Calculated properties

formula & symmetry & system & method & remark & result & measured \\
\hline
CrMoN2 & P3m1 & - & PET-OMat-S (machine-learned potential) & - & mean atomic volume 9.2 A^3/atom & - \\
hexagonal InPGe & P6$_{3}$/mmc & - & DFT (PBEsol) & doubtful & near-Fermi-level density of states (DOS, window half-width ≈ 0.2 eV) 0.483 states/eV per atom & - \\
Sb$_{2}$Te$_{3}$ & - & 2D sheet, in-plane ε$_{xx}$ = ε$_{yy}$ = +1.5% & DFT (PBE) & - & strain energy E$_{s}$ 2.818 meV per atom; mean in-plane 2D stress (positive = tensile) 1.054 N/m & - \\
tetragonal ordered Sc$_{0.6}$Ga$_{0.4}$N & I4/mmm & same cell size and shape as Sc$_{3}$In$_{2}$N$_{5}$ & TPSS & - & calculated minimum direct band gap 0.286 eV & - \\
cubic AgTe & Fm$\bar{3}$m & - & DFT (PBE) & - & near-Fermi-level density of states (DOS, window half-width ≈ 0.2 eV) 0.550 states/eV per atom; mean Fermi velocity ⟨v$_{F}$⟩ 9.053 10⁵ m/s; relative energy vs. the Pnma polymorph 34.58 meV per atom & - \\
orthorhombic CsLuTi$_{2}$O$_{6}$ & Amm2 & under 3 GPa & DFT (PBEsol) & - & reciprocal of the direction-averaged inverse hole effective mass 1.392 m_e & - \\
hexagonal PtB & P6$_{3}$/mmc & - & DFT (PBEsol) & - & formation energy from the elements 0.17 eV per atom & - \\
Mn4Ni4P7 & I4/mmm & - & DFT (PBE) & - & unit cell dimension a 12.21 Å; unit-cell parameter c 4.899 Å & - \\
Sn2Pb3Si3 & R3m & +2% biaxial strain in the (0001) plane & DFT (PBE) & - & calculated energy band gap 0.00 eV & - \\
Mo4SSe7 & P3m1 & -3.6% biaxial strain in the (0001) plane & PBE+D3(BJ) & - & out-of-plane strain ε$_{⊥}$ for the (0001) orientation 1.518 % & - \\
trigonal HgCd$_{3}$S$_{2}$Se$_{2}$ & P3m1 & (0001) plane strained biaxially by +3%, remaining dimensions unchanged & SevenNet-l3i5+D3(BJ) (machine-learned potential) & - & lowest zone-center optical phonon frequency (negative if imaginary) 24.88 1/cm & - \\
Bi$_{2}$As$_{2}$SeTe$_{2}$S$_{3}$ & - & 2D sheet & r2SCAN+rVV10 & doubtful & EA 4.87 eV & - \\
trigonal WMoS$_{2}$Se$_{2}$ & P$\bar{3}$m1 & - & DFT (LDA) & - & calculated energy band gap 0.29 eV & WMoS2Se2 (alloy, P63/mmc): optical gap = 1.74 eV (nanostructure, UV-Vis absorbance) \\
Zr4Cr3N7 & C2/m & -3% uniaxial strain along [100] & r2SCAN+rVV10 & - & net magnetic moment μ 0.56 μB/atom & - \\
rhombohedral ordered Sc$_{0.5}$Ga$_{0.5}$N & R$\bar{3}$m & - & TPSS & - & mean atomic volume 10.6 A^3/atom & - \\
trigonal Al$_{5}$BN$_{6}$ & P3m1 & under 10 GPa & DFT (r2SCAN) & - & ΔV/V -4.030 % & - \\
hexagonal GaBAs$_{2}$ & P$\bar{6}$m2 & same cell size and shape as GaBP$_{2}$ & hybrid DFT (HSE06) & - & calculated minimum direct band gap 1.114 eV & - \\
hexagonal Ca$_{5}$As$_{3}$H & P6$_{3}$/mcm & - & DFT (PBEsol) & - & mean atomic volume 22.1 A^3/atom & - \\
SnCo3O4 & P3m1 & - & DFT (PBEsol) & - & net magnetic moment μ 0.97 μB/atom & - \\
hexagonal CoNi$_{4}$Cu$_{5}$ & P$\bar{6}$m2 & - & PET-OMat-S (machine-learned potential) & - & lowest zone-center optical phonon frequency (negative if imaginary) 37.53 1/cm & - \\
FeB-type TiSi & Pnma & -1.5% biaxial strain parallel to (010) & DFT (PBEsol) & - & longest Ti–neighbour distance in the first coordination sphere 2.698 Å; out-of-plane strain ε$_{⊥}$ for the (010) orientation 1.031 % & - \\
InSbSTe$_{2}$ & - & 2D sheet & DFT (PBEsol) & doubtful & valence band maximum below the vacuum level 4.54 eV & - \\
cubic Ge$_{2}$HfTiO$_{6}$ & Fm$\bar{3}$m & - & MACE-MPA-0 (machine-learned potential) & without LO-TO splitting & highest phonon wavenumber at q = 0 (without LO–TO splitting) 850 1/cm & - \\
trigonal MgCoO$_{2}$ & P3m1 & - & vdW-DF-cx & not the ground state; without LO-TO splitting & highest phonon wavenumber at q = 0 (without LO–TO splitting) 563 1/cm & - \\